Calculated properties

tetragonal AgGaS2 | r2SCAN shifted to the HSE06 gap | n(0): 2.43 | high-frequency relative permittivity: 5.89 | 589 nm refractive index: 2.60 | Δn(λ → ∞): 0.055 | birefringence value (Δn) at λ = 589 nm: 0.032 | direct absorption onset at α = 1 μm⁻¹: 2.38 eV; vs experiment: refractive index 2.32 (chalcopyrite), electronic permittivity 5.7 (optical reflectivity), size of the birefringence 0.053 (single crystal, negative (ne < no))
AuBaInSn2 (Imm2) | r2SCAN | EFG Vzz (Ba): 3.57 ×10²¹ V/m² | η of the EFG at Ba: 0.36 | size of the Ba NMR quadrupolar coupling CQ: 20.3 MHz | highest nuclear quadrupole resonance frequency of barium: 10.4 MHz | EFG Vzz (In): 8.52 ×10²¹ V/m² | η of the EFG at In: 0.70
Ga2HfPd4Zr (P-6m2) | r2SCAN | average imaginary part of the interband relative permittivity (800–2500 nm): 20
Ba5InSe6 (C2/m) | HSE06 | highest In on-site moment magnitude within atom-centered spheres: 0.29 μ_B
CuF6Li2Ni (P2_1/c) | r2SCAN+U | cell volume per atom: 10.1 Å^3/atom
double perovskite Ca2InNbO6 | r2SCAN | mean atoms-in-molecules (AIM) charge on Ca: 1.61 e | mean atoms-in-molecules (AIM) charge on In: 1.98 e | mean atoms-in-molecules (AIM) charge on Nb: 2.86 e | mean atoms-in-molecules (AIM) charge on O: -1.34 e
BaIn2Sb4Sr2 (C2/m) | r2SCAN+rVV10 | spectral position of the reflectivity minimum: 670 nm | reflectivity at the dip: 41 %
CoCuFe2N (P4/mmm) | r2SCAN | imaginary part of the interband dielectric function at 3 eV: 13 | imaginary part of the interband dielectric function at 5 eV: 8.5
olivine-type Ca2Se4Si | r2SCAN+rVV10 | E above hull: 8 meV per atom | crystal binding energy relative to isolated atoms: 4.41 eV atom⁻¹ | mass density: 3.61 g cm⁻³
Sm2Co3Ge5 (Ibam) | r2SCAN | average atomic basin volume of samarium from Bader analysis: 17.5 Å3 | average atomic basin volume of cobalt from Bader analysis: 13.9 Å3 | average atomic basin volume of germanium from Bader analysis: 17.7 Å3
IrRh2Ti (P4/mmm) | r2SCAN | ħω_p (intraband, unscreened): 6.24 eV | lowest principal unscreened plasma frequency: 6.01 eV | lowest plasmon excitation energy: 9.69 eV | solar absorptivity of the opaque material: 34 % | visible light transmittance of a 10 nm film: 8 % | spectral width of the hyperbolic regime: 0.00 eV
CuPt6W (P4/mmm) | r2SCAN | real part of the relative permittivity at 633 nm: -11 | imaginary part of the relative permittivity at 633 nm: 55
LaNpN3 (Imma) | r2SCAN | me*: 0.95 m_e
CsO18P6VZn (P1) | r2SCAN+U | shear modulus: 24.8 GPa | elastic modulus (E): 62.2 GPa | lateral contraction ratio ν: 0.25 | mass density: 3.01 g cm⁻³ | bulk modulus of elasticity: 38.2 GPa | AU: 1.5
C12H12NaO12Y (C222_1) | r2SCAN+rVV10 shifted to the HSE06 gap | refractive index na at 589 nm: 1.73 | real part of the refractive index for E ∥ b at 589 nm: 1.82 | refractive index nc at 589 nm: 1.58
Ni4Zr (C2/m) | r2SCAN | average atomic basin volume of zirconium from Bader analysis: 13.2 Å3 | average atomic basin volume of nickel from Bader analysis: 12.4 Å3
Cs2Hg2I6Th (C2/m) | r2SCAN+rVV10 | average atomic basin volume of cesium from Bader analysis: 42.5 Å3 | average atomic basin volume of mercury from Bader analysis: 42.6 Å3 | average atomic basin volume of thorium from Bader analysis: 23.1 Å3 | average atomic basin volume of iodine from Bader analysis: 51.6 Å3
Ni9Pt2Sb (P4/mmm) | r2SCAN | Pt spin moment magnitude (with SOC): 0.29 μ_B | net spin magnetic moment including spin–orbit interaction: 5.76 μB per formula unit
NOS2Y3 (C2/m) | HSE06 | calculated minimum direct energy gap: 3.35 eV | calculated band gap including spin-orbit coupling: 3.23 eV
CuLiO2Se2U2 (P-4m2) | r2SCAN | E above hull: 123 meV per atom | crystal binding energy relative to isolated atoms: 5.47 eV atom⁻¹ | mass density: 8.83 g cm⁻³ | formation enthalpy with spin-orbit coupling: -2.050 eV atom⁻¹
O7Se2VZn (P2_1/c) | r2SCAN+U | electron effective mass along c: 1.1 m_e | effective electron mass along a*: 6.9 m_e
LiMgPSe4 (I-4) | r2SCAN+rVV10 | effective mass of conduction electrons within the a–b plane: 0.96 m_e | electron effective mass along c: 0.65 m_e
InNi2Tm2 (Cmmm) | r2SCAN | ħω_p (intraband, unscreened): 4.65 eV | lowest principal unscreened plasma frequency: 2.83 eV | lowest plasmon excitation energy: 12.84 eV | negative of the ratio of the real to the imaginary part of the permittivity at 633 nm: 0.41 | solar absorptivity of the opaque material: 39 % | visible light transmittance of a 10 nm film: 32 %
C10H8I2N2Pd (C2/c) | r2SCAN+rVV10 | electron mass in a direction 7° away from the perpendicular to the b–c plane: 1.3 m_e | electron effective mass me* along the b direction: 9.9 m_e | effective electron mass at 7° to the c direction: 18 m_e